[LDA (VWN)] AgCu2Al [I-4m2]: theoretical electronic band gap = 0.00 eV
[optPBE-vdW] MoWIrNi [Fmmm, No. 69]: theoretical electronic band gap = 0.00 eV
[hybrid DFT (HSE06)] ZnAg [R-3m, No. 166], lattice parameters set to AuAg values: theoretical electronic band gap = 0.00 eV [expt.: unstrained ZnAg (phase not stated): band gap 0 eV (metallic, no gap)]
[hybrid DFT (HSE06)] SbSO [I4/mmm, No. 139], +2% axial strain along [110] at fixed cross-section (remark: doubtful): theoretical electronic band gap = 0.34 eV
[MS-PBEl] HfCrSi2C4 [P3m1, No. 156]: theoretical electronic band gap = 0.00 eV
[WC] TiVAl2 [I4/mmm, No. 139]: theoretical electronic band gap = 0.00 eV
[GW (G0W0 from r2SCAN)] SrTe [F-43m]: theoretical electronic band gap = 4.33 eV [expt.: SrTe (Fm-3m): smallest direct gap 3.6 eV (optical spectroscopy)]
[DFT (r2SCAN)] NiCuSb2 [P-3m1, No. 164], +2% isotropic strain within the (11-20) plane: theoretical electronic band gap = 0.00 eV
[DFT (PBEsol)] RbSrRhF6 [P312]: theoretical electronic band gap = 1.87 eV
[HSEsol] SrHg3Ga [I4mm, No. 107], uniaxially strained by +0.75% along [100]: theoretical electronic band gap = 0.00 eV
[DFT (r2SCAN)] Pd3Mg [R-3m]: theoretical electronic band gap = 0.00 eV
[hybrid DFT (HSE06)] HfMoPt4 [Pmmm, No. 47]: theoretical electronic band gap = 0.00 eV